When ordered In0.8Ga0.2Sb0.6As0.4 [Cm, No. 8] is calculated with MACE-MPA-0+D3(BJ) (machine-learned potential), the formation energy is -0.10 eV/atom.

We ran GGA-PBEsol on Ti4Ni4PtGeSi2 [Pm, No. 6] (remark: doubtful: it includes the strain energy of another functional's geometry) and found that its formation energy is -0.74 eV/atom.

When AgCuAl [I4mm] is calculated with r²SCAN, the formation energy is -0.09 eV/atom.

When LaPt2Si2 [P4/nmm] is calculated with GGA-PBE, the formation energy is -1.09 eV/atom.

We ran LDA on a 2D form of VOBr [Pmmn, No. 59] (1L nanosheet) (remark: doubtful: it includes the strain energy of another functional's geometry) and found that its formation energy is -1.93 eV/atom.

We ran LDA on BaCaAl2Ga6 [C222] (remark: doubtful: it includes the strain energy of another functional's geometry) and found that its formation energy is -0.38 eV/atom.

When HfSn3O8 [C2/m, No. 12] is calculated with GGA-PBEsol, the formation energy is -2.18 eV/atom.

We ran GGA-PBE on Ca4As2Se [P-6m2, No. 187] (remark: doubtful: it includes the strain energy of another functional's geometry) and found that its formation energy is -1.25 eV/atom.

When B3PN2 [Cmc21, No. 36] is calculated with GGA-PBEsol (remark: doubtful: it includes the strain energy of another functional's geometry), the formation energy is -0.67 eV/atom.

When GeSiN2 [I-42d] is calculated with GGA-PBEsol (remark: doubtful: it includes the strain energy of another functional's geometry), the formation energy is -0.25 eV/atom.

Measurements on CaSe (Fm-3m) find a formation enthalpy of -88 kcal/mol (298 K). When NaCl-type CaSe is calculated with GGA-PBE, the formation energy is -2.03 eV/atom.

In experiments on SnSe (Pnma), the formation enthalpy is -88.6 kJ/mol. We ran GGA-PBEsol on rocksalt SnSe and found that its formation energy is -0.45 eV/atom.

We ran vdW-DF-cx on β-Y2Si2O7 [C2/m, No. 12] (remark: doubtful: it includes the strain energy of another functional's geometry) and found that its formation energy is -3.36 eV/atom.

We ran GGA-PBEsol on ordered TlAlPSb0.25As0.75 [P3m1, No. 156] and found that its formation energy is -0.05 eV/atom.

We ran PBE+D3(BJ) on ordered SrAl0.5In1.5S4 [Pm, No. 6] (remark: doubtful: it includes the strain energy of another functional's geometry) and found that its formation energy is -1.26 eV/atom.

When NbWS2Te2 [P3m1, No. 156] is calculated with PBE+D3(BJ), the formation energy is -0.61 eV/atom.

We ran PBEsol+D3(BJ) on Na2Be2O3 [P21/c, No. 14] (remark: doubtful: it includes the strain energy of another functional's geometry) and found that its formation energy is -2.21 eV/atom.

We ran r²SCAN on In3Ga2P3As2 [Imm2] (remark: doubtful: it includes the strain energy of another functional's geometry) and found that its formation energy is -0.39 eV/atom.

We ran GGA-PBE on ordered Mg0.5Zn0.5Se [P63mc, No. 186] and found that its formation energy is -0.97 eV/atom.

Experimentally, TaC (Fm-3m) has a formation enthalpy of -144.1 kJ/mol, or -0.7467 eV/atom (compiled thermochemical value). We ran PET-OMAD-S (machine-learned potential) on zincblende TaC and found that its formation energy is -0.07 eV/atom.

We ran PET-OMat-S (machine-learned potential) on ordered In0.2Ga0.8As0.6Sb0.4 [Imm2, No. 44] and found that its formation energy is -0.21 eV/atom.

We ran PBE+D3(BJ) on a 2D form of NbNBr [P3m1, No. 156] (1L nanosheet) and found that its formation energy is -0.64 eV/atom.

When ordered TiSi0.5Ge0.5 [Pmmm, No. 47] is calculated with LDA (remark: doubtful: it includes the strain energy of another functional's geometry), the formation energy is -0.57 eV/atom.

We ran LDA on ordered InBr0.5I0.5 [Amm2, No. 38] and found that its formation energy is -0.81 eV/atom.